IrCoSi2 [No. 4] was studied in DFT (PBEsol), where its lattice constant a equals 4.562 Å, its unit-cell edge length b equals 4.594 Å, its c-axis length equals 4.579 Å, its D_calc equals 10.63 g/cm^3, its nearest-neighbor distance averaged over all atoms equals 2.356 Å and its lattice angle β of the conventional cell equals 90.06 deg. As substituting for S (site 1 of 5) in Sn3S5Se [P3m1] (1 in 20) was studied in PBE+D3(BJ), where its lattice constant a equals 3.691 Å, its c-axis length equals 17.73 Å, its ⟨d⟩ from the doped site to its 3 NNs equals 2.705 Å and its relative change in mean atomic volume equals 0.333 %. PdTeSe [No. 156] was studied in DFT (r2SCAN), where its lattice constant a equals 3.923 Å, its c-axis length equals 5.075 Å, its D_calc equals 7.685 g/cm^3, its nearest-neighbor distance averaged over all atoms equals 2.617 Å and its closest atom–atom distance equals 2.594 Å. Within DFT (r2SCAN), an As-on-C substitution (As_C) (next to 1 Si) in HfSiC2 [No. 156] (sublattice concentration 1/16) is found to have a lattice constant a of 3.345 Å, a c-axis length of 11.23 Å, a mean distance between the dopant and the closest atom of 2.219 Å and a relative change in mean atomic volume of 3.992 %. Within DFT (PBE), Ba2ZrTiO6 [No. 99] is found to have a lattice constant a of 5.810 Å and a c-axis length of 4.249 Å. Within DFT (r2SCAN), a Hg-on-Al substitution (Hg_Al) in AlNbO4 [No. 60] (sublattice concentration 1/8) is found to have a lattice constant a of 4.488 Å, a unit-cell edge length b of 11.50 Å, a c-axis length of 4.805 Å, a ⟨d⟩ from the doped site to its 6 NNs of 2.188 Å and a relative change in mean atomic volume of 2.967 %. A C-on-N substitution (C_N) (site 4 of 4) in Ga4Al3N4P3 [No. 8] (12.5% C-doped) was studied in DFT (PBEsol), where its lattice constant a equals 11.42 Å, its unit-cell edge length b equals 3.355 Å, its c-axis length equals 10.56 Å, its ⟨d⟩ from the doped site to its 4 NNs equals 1.969 Å and its relative change in mean atomic volume equals 0.232 %. Nb5Se2S2 [No. 12] was studied in DFT (PBEsol), where its lattice constant a equals 13.59 Å, its unit-cell edge length b equals 3.345 Å, its c-axis length equals 9.467 Å, its D_calc equals 7.251 g/cm^3, its nearest-neighbor distance averaged over all atoms equals 2.526 Å and its lattice angle β of the conventional cell equals 133.0 deg. Within DFT (PBEsol), HfZr3N4 [No. 166] is found to have a lattice constant a of 3.205 Å and a c-axis length of 31.51 Å. Within DFT (r2SCAN), a Sb-on-Te substitution (Sb_Te) (site 1 of 3) in Cd5Hg2SeTe6 [No. 44] (sublattice concentration 1/12) is found to have a lattice constant a of 4.574 Å, a unit-cell edge length b of 32.27 Å, a c-axis length of 6.496 Å, a ⟨d⟩ from the doped site to its 4 NNs of 2.760 Å and a relative change in mean atomic volume of -0.270 %. Within r²SCAN+D3(BJ), Sn3S2Se4 [No. 12] is found to have a lattice constant a of 6.527 Å, a unit-cell edge length b of 11.30 Å, a c-axis length of 6.166 Å, a D_calc of 5.374 g/cm^3, a nearest-neighbor distance averaged over all atoms of 2.633 Å and a lattice angle β of the conventional cell of 90.33 deg. Within DFT (r2SCAN), a S-on-As substitution (S_As) in Al3P2As [No. 44] (20% S-doped) is found to have a lattice constant a of 3.896 Å, a unit-cell edge length b of 11.72 Å, a c-axis length of 5.504 Å, a ⟨d⟩ from the doped site to its 4 NNs of 2.438 Å and a relative change in mean atomic volume of -1.346 %. A Te-on-I substitution (Te_I) (site 3 of 6) in CuI [No. 156] (sublattice concentration 1/18) was studied in PBE+D3(BJ), where its lattice constant a equals 4.074 Å and its relative change in mean atomic volume equals -0.177 %. Ca3Rh4Sn13 [No. 223] was studied in DFT (r2SCAN), where its lattice constant a equals 9.757 Å. fluorite-type Al2Cu was studied in DFT (r2SCAN), where its lattice constant a equals 5.732 Å. Si substituting for Ga in GaAs [P-3m1] (1 in 18) was studied in DFT (PBE), where its lattice constant a equals 3.775 Å, its c-axis length equals 6.398 Å, its ⟨d⟩ from the doped site to its 6 NNs equals 2.616 Å and its relative change in mean atomic volume equals -0.410 %. Within DFT (PBEsol), Mo substituting for Ta in α-Ta2C [P-3m1] (1 in 18) is found to have a lattice constant a of 3.093 Å, a c-axis length of 4.911 Å, a ⟨d⟩ from the doped site to its 3 NNs of 2.142 Å and a relative change in mean atomic volume of -0.501 %. Within DFT (PBEsol), Mg3HgSTe3 [No. 156] is found to have a lattice constant a of 4.453 Å and a c-axis length of 14.32 Å. As measured, CdSe (wurtzite, P63mc) has a density of 5.6738 g/cm³ (298 K, X-ray density). Within PBE+D3(BJ), CdSe [No. 129] is found to have a lattice constant a of 4.640 Å, a c-axis length of 4.504 Å, a D_calc of 6.554 g/cm^3, a nearest-neighbor distance averaged over all atoms of 2.730 Å and a mean interatomic distance between cadmium and its 4 nearest neighbouring atoms of 2.730 Å. Ag substituting for Cd (next to 2 Se and 2 Te) in Cd4STe2Se [Pmm2] (25% Ag) was studied in DFT-LDA, where its lattice constant a equals 4.294 Å, its unit-cell edge length b equals 8.091 Å, its c-axis length equals 6.469 Å, its ⟨d⟩ from the doped site to its 4 NNs equals 2.614 Å and its relative change in mean atomic volume equals -3.850 %. A film, in (0001) orientation, of Mg3Au (film thickness ~8 Å) was studied in DFT (PBEsol), where its lattice constant a equals 4.646 Å, its nearest-neighbor distance averaged over all atoms equals 2.753 Å and its distance between the outermost atomic planes equals 6.920 Å. Within DFT (PBE), ZrTiSi4 [No. 38] is found to have a lattice constant a of 3.626 Å, a unit-cell edge length b of 3.623 Å and a c-axis length of 14.24 Å. Measurements on CsCdBr3 (Pm-3m) find a = 5.33 Å (diffraction). Measurements on CsCdBr3 (hexagonal, P63/mmc) find a density of 4.77 g/cm³. cubic CsCdBr3 was studied in DFT (r2SCAN), where its lattice constant a equals 5.545 Å, its D_calc equals 4.723 g/cm^3, its nearest-neighbor distance averaged over all atoms equals 3.002 Å and its mean interatomic distance between cesium and its 12 nearest neighbouring atoms equals 3.921 Å. Within DFT (PBE), a S-on-P substitution (S_P) (site 1 of 3) in NaGe3P3 [No. 26] (sublattice concentration 1/12) is found to have a lattice constant a of 3.719 Å, a unit-cell edge length b of 8.488 Å, a c-axis length of 10.46 Å, a ⟨d⟩ from the doped site to its 3 NNs of 2.402 Å and a relative change in mean atomic volume of 0.403 %. Within DFT (PBE), a Cd-on-Pd substitution (Cd_Pd) in PdAu [No. 129] (sublattice concentration 1/16) is found to have a lattice constant a of 2.868 Å, a c-axis length of 8.130 Å, a ⟨d⟩ from the doped site to its 12 NNs of 2.866 Å and a relative change in mean atomic volume of 0.775 %. An Ag-on-Cd substitution (Ag_Cd) (next to 3 S and 3 Se) in Cd4Mg2S3Se3 [No. 164] (8.33% Ag-doped) was studied in DFT (r2SCAN), where its lattice constant a equals 3.863 Å, its c-axis length equals 19.21 Å, its ⟨d⟩ from the doped site to its 6 NNs equals 2.796 Å and its relative change in mean atomic volume equals -0.424 %. Within DFT-LDA, WMoSi4 [No. 12] is found to have a lattice constant a of 8.399 Å, a unit-cell edge length b of 3.179 Å, a c-axis length of 6.358 Å, a D_calc of 8.286 g/cm^3, a nearest-neighbor distance averaged over all atoms of 2.575 Å and a lattice angle β of the conventional cell of 112.2 deg. Within DFT (r2SCAN), PbMgSeTe [No. 160] is found to have a lattice constant a of 4.247 Å and a c-axis length of 21.32 Å. In experiments on La3NbO7 (Cmcm), a = 11.176, b = 7.639, c = 7.761 Å (polycrystal, X-ray diffraction, on the paper's own axes). La3NbO7 [Cmcm] was studied in DFT (PBE), where its lattice constant a equals 11.19 Å, its unit-cell edge length b equals 7.626 Å and its c-axis length equals 7.824 Å. A Ti-on-Ta substitution (Ti_Ta) in K2TaNbO6 [No. 225] (sublattice concentration 1/4) was studied in DFT (PBE), where its lattice constant a equals 8.043 Å, its ⟨d⟩ from the doped site to its 6 NNs equals 2.020 Å and its relative change in mean atomic volume equals -0.397 %. A Cu-on-Ni substitution (Cu_Ni) in marcasite-type NiAs2 (sublattice concentration 1/8) was studied in DFT (PBEsol), where its lattice constant a equals 4.673 Å, its unit-cell edge length b equals 5.773 Å, its c-axis length equals 3.600 Å, its ⟨d⟩ from the doped site to its 6 NNs equals 2.425 Å and its relative change in mean atomic volume equals 1.237 %. Within DFT (PBEsol), CdSnO3 [R32] is found to have a lattice constant a of 5.560 Å and a c-axis length of 14.37 Å.